DFT results

Ag₂₂Cu₈TiTa₈MoTe₃₆Se₄ (space group P-4, #81) by r2SCAN+rVV10 → shear modulus 13 GPa, Young's modulus 34 GPa
CuNiMn2S4 (space group I-42m), neutral Cu vacancy, Cu-rich by r²SCAN → defect formation energy 1.21 eV
orthorhombic perovskite BaCeO₃ (space group Pnma, #62) by r2SCAN+U → volume 17.1 Å³ per atom [experimental value: volume = 17.02 Å³/atom (298 K, diffraction)]
KSc4Zr4Nb2C9F2 (space group R3m) by r2SCAN+rVV10 → density 5.36 g/cm³, energy above competing phases 37 meV/atom, states at Fermi level 0.12 per eV per atom
Na₄Bi₃TaO₁₂ (space group R-3, #148) by r²SCAN → shear modulus 34 GPa, Young's modulus 88 GPa
Co₂As₂TeSe (space group P2₁, #4) by r2SCAN+rVV10 → volume 16.7 Å³ per atom
Pd2S3 (space group Pmmn) by DD-RSH-CAM with spin-orbit coupling → theoretical excess of the least direct gap over the band gap by DD-RSH-CAM 0.06 eV
Be4HfN4 (space group P2/c) by r²SCAN → energy of formation -1.25 eV per atom
NaMgAl₁₃Te₂₀ (space group P1, #1), (01-1) slab by r2SCAN+rVV10 → surface energy 0.29 J/m²
CaNi4O8 (space group R-3m) by r2SCAN+U+rVV10 → net moment 0.00 μB per atom
CsRb₃Mg₂V₂F₁₂ (space group P6₃/mmc, #194) by r2SCAN+U → largest atomic moment 2.20 μB, magnetisation 0.00 T, lead of parallel spins over the best other order -58 meV per magnetic atom
CaZrSb₂ (space group Fd-3m, #227) by r²SCAN → density 5.50 g/cm³, energy above competing phases 6 meV/atom, cohesive energy 4.20 eV/atom, states at Fermi level 0.14 per eV per atom
Ga₂Al₄O₉ (space group P-3c1, #165) by an optimally tuned hybrid (PBE-based, with a spin-orbit correction) → theoretical excess of the least direct gap over the band gap, by the optimally tuned hybrid 0.06 eV
In₄Ga₈O₁₅(AsO₄)₂ (space group P321, #150) by r2SCAN+rVV10 → shear modulus 62 GPa, Young's modulus 162 GPa
Rb₆BaCa₄Zr₃O₁₄ (space group C2, #5) by HSEsol → net moment 0.00 μB per atom
Sr₃Ni₄ (space group P-3m1, #164) by r2SCAN+rVV10 (remark: the magnetic order is undecided) → largest atomic moment 0.39 μB, magnetisation 0.03 T, size of the spin polarisation at Fermi level 30 %, lead of parallel spins over the best other order -1 meV per magnetic atom